First-principles data

With HSE06, we obtain for Na2ThF6 (space group P321) a lattice constant a of 6.015 Å, a lattice constant c of 3.841 Å, a density of 5.407 g/cm³, a mean distance to the nearest neighbour of 2.294 Å and a shortest distance between two atoms of 2.257 Å. Experiment gives it a = 5.99, c = 3.84 Å (β2-Na2ThF6 type).
With r2SCAN, we obtain for a chromium atom occupying an aluminum lattice site (CrAl) in L12 Pt3Al (sublattice concentration 1/8) a lattice constant a of 3.893 Å, a mean distance from the doped site to its 12 nearest neighbours of 2.757 Å and a change in volume per atom of 0.178 %.
With PBEsol, we obtain for a lutetium atom occupying a lanthanum lattice site (LuLa) in orthorhombic La2Cu2O5 (space group Pbam) (sublattice concentration 1/8) a lattice constant a of 5.437 Å, a lattice constant b of 10.37 Å, a lattice constant c of 3.824 Å and a change in volume per atom of -0.571 %.
Calculations on a barium atom occupying a calcium lattice site (BaCa) (12-fold site) in trigonal Ca3Au2Zn2Sb4 (space group P-3m1) (sublattice concentration 1/9) with r2SCAN yield a lattice constant a of 4.603 Å, a lattice constant c of 15.75 Å, a mean distance from the doped site to its 12 nearest neighbours of 3.517 Å and a change in volume per atom of 1.984 %.
Calculations on Sn substituting for Al in Sr6Zn5Al (space group P2/m) (1 in 4) with r2SCAN yield a lattice constant a of 5.489 Å, a lattice constant b of 7.883 Å, a lattice constant c of 8.690 Å, a mean distance from the doped site to its 14 nearest neighbours of 3.627 Å and a change in volume per atom of 0.374 %.
With r2SCAN, we obtain for a gallium atom occupying a silicon lattice site (GaSi) in monoclinic GeSiN2O (space group Cc) (doped with 16.7% gallium) a lattice constant a of 9.231 Å, a lattice constant b of 5.666 Å, a lattice constant c of 5.034 Å, a mean distance from the doped site to its 4 nearest neighbours of 1.871 Å and a change in volume per atom of 2.766 %.
Calculations on a carbon atom occupying a phosphorus lattice site (CP) (site 1 of 3) in monoclinic Ga7P3As2Sb2 (space group Cm) (sublattice concentration 1/9) with r2SCAN yield a lattice constant a of 6.900 Å, a lattice constant b of 3.979 Å, a lattice constant c of 23.29 Å, a mean distance from the doped site to its 4 nearest neighbours of 2.064 Å and a change in volume per atom of -2.550 %.
With HSE06, we obtain for Cu substituting for Te (4-fold site) in Ga2Te5 (space group I4/m) (1 in 20) a lattice constant a of 8.072 Å, a lattice constant c of 6.909 Å, a mean distance from the doped site to its 4 nearest neighbours of 2.722 Å and a change in volume per atom of -1.408 %.
Calculations on monoclinic Sb2SeTe2 (space group P2/m) with rev-vdW-DF2 yield a lattice constant a of 7.304 Å, a lattice constant b of 4.225 Å, a lattice constant c of 10.35 Å, a density of 6.143 g/cm³, a mean distance to the nearest neighbour of 2.932 Å and a β of the conventional cell of 102.1 °.
With PBEsol, we obtain for a hafnium atom occupying a neptunium lattice site (HfNp) in rock salt NpP (sublattice concentration 1/16) a lattice constant a of 5.494 Å, a mean distance from the doped site to its 6 nearest neighbours of 2.685 Å and a change in volume per atom of -1.470 %.
Calculations on a molybdenum atom occupying a vanadium lattice site (Mo_V) in cubic V3Cu (space group Pm-3n) (sublattice concentration 1/24) with PBEsol yield a lattice constant a of 4.659 Å, a mean distance from the doped site to its 14 nearest neighbours of 2.725 Å and a change in volume per atom of 0.624 %.
With HSE06, we obtain for Na5LaW4O16 (space group I41/a) a lattice constant a of 11.69 Å and a lattice constant c of 11.53 Å. In the lab, it shows a = 11.633, c = 11.543 Å (300 K, diffraction).